DFT results

Cs5AuO2Se (P4/mmm) / DFT-r2SCAN / calculated band gap 1.44 eV
BaSn2Te3 (P-3m1), lattice fixed to that of SrSn2Te3 / GLLB-SC / calculated band gap 1.21 eV
LuNi4Al (F-43m) / DFT-HSE06 / calculated band gap 0.00 eV
Ba2AlSi (Amm2) / DFT-HSE06 / calculated band gap 0.00 eV
CdZn5S5Se (P3m1) / DFT-HSE06 / calculated band gap 2.41 eV
Zn2SSe (P3m1), at 2 GPa / DFT-HSE06 / calculated band gap 2.79 eV
SnBr2 (C2/m) / DD-PBE0+SOC / calculated band gap 2.65 eV [experiment: SnBr2 (Pnma): band gap 3.4 eV (powder, 300 K, diffuse reflectance)]
RbAgSc2S4 (P-6m2) / HLE17 / calculated band gap 2.11 eV
Ga2Sc2BN5 (Imm2) / TPSS / calculated band gap 1.90 eV
ordered In0.25Al0.75As (R3m) / DFT-r2SCAN / calculated band gap 1.41 eV
TiAg3Te4 (P-43m) / DFT-PBEsol / calculated band gap 0.00 eV
MgGeP2O8 (C2/m), uniaxial [001] strain of +2% / B3PW91 / calculated band gap 5.77 eV
Sc3Mn2Pd (P4/mmm) / BLYP / calculated band gap 0.00 eV
HfAuAl (F-43m) / HLE17 / calculated band gap 0.44 eV
ordered Rb2S0.5Se0.5 (P4/mmm), (001) in-plane biaxial strain of -0.5% / HSE03+SOC / calculated band gap 2.51 eV
Lu2Ga2P2SbAs (P2), on the lattice of In2Ga2P2SbAs / r²SCAN+rVV10 / calculated band gap 0.56 eV